DFT results

cubic Al₂CuRu (Fm3̄m, #225), on the lattice of Ti2RuCu
functional: PBEsol
wavenumber of the lowest-lying optical phonon at the Brillouin zone centre (negative if imaginary): 119.9 cm^-1
e-ph coupling constant: 0.421
electron mean free path at 300 K: 7.613 nm

tetragonal AsCuNa₂Se₄ (I4̄2m, #121)
functional: MACE-MPA-0 (machine-learned potential)
V/N: 27.6 Å³/atom

rhombohedral OPSc₂ (R3̄m, #166)
functional: N12
V/N: 13.9 Å³/atom

tetragonal Co₂NiW (P4/mmm, #123)
functional: PBEsol
bulk modulus K: 297 GPa

1T-PdSe2 (P-3m1), +2.25% shear strain between [0001] and [1-100]
functional: HISS
remark: without LO-TO splitting
maximum zone-center phonon frequency (no LO-TO splitting): 265 cm^-1
experimental value: unstrained PdSe2 (orthorhombic puckered pentagonal layered, Pbca): highest zone-centre phonon 271.5 cm⁻¹ (300 K, Raman)

ZrMg5 (P2/m)
functional: PBEsol
theoretical band gap Eg: 0.00 eV

tetragonal Cu₃Hf₂Rh (P4mm, #99)
functional: r2SCAN
density of states within about 0.2 eV of the Fermi energy: 0.455 states/eV per atom

Ag2TiSTe2 (Cmc21)
functional: HSE06
remark: doubtful: a reported test of magnetic order or of stability may not show what is said of it
heat of formation: -0.57 eV atom⁻¹

trigonal BGa₃N₂P₂ (P3m1, #156)
functional: r2SCAN+D3(BJ)
V/N: 13.5 Å³/atom

trigonal GeKSb (P3m1, #156)
functional: PBE0
V/N: 32.1 Å³/atom

Na2InGaSe4 (I-4)
functional: r2SCAN
remark: without LO-TO splitting
maximum zone-center phonon frequency (no LO-TO splitting): 248 cm^-1

tetragonal Cu₂NbRu₄Ta (I4/mmm, #139)
functional: r2SCAN
heat of formation: -0.13 eV atom⁻¹

Ag2In2Te3Se (C2)
functional: r2SCAN+D3(BJ)
directional harmonic mean hole mass ⟨1/mh*⟩⁻¹: 0.160 m_e
mixing enthalpy with respect to I4̄2d AgInTe₂ and I4̄2d AgInSe₂: 6.071 meV atom⁻¹

monoclinic AlN₃Sc₂ (C2/m, #12)
functional: PET-OMAD-S (machine-learned potential)
remark: without LO-TO splitting
maximum zone-center phonon frequency (no LO-TO splitting): 744 cm^-1

rhombohedral Lu₂SbTe (R3m, #160)
functional: HSE06
V/N: 28.3 Å³/atom

Ti2GaN (R3m)
functional: r2SCAN
unit-cell edge length a: 2.984 Å
c: 20.08 Å
crystallographic density Dx: 5.772 g/cm³
average nearest-neighbor distance: 2.249 Å
experimental value: Ti2GaN (hexagonal, P63/mmc): density 5.75 g/cm³ (calculated from lattice parameters)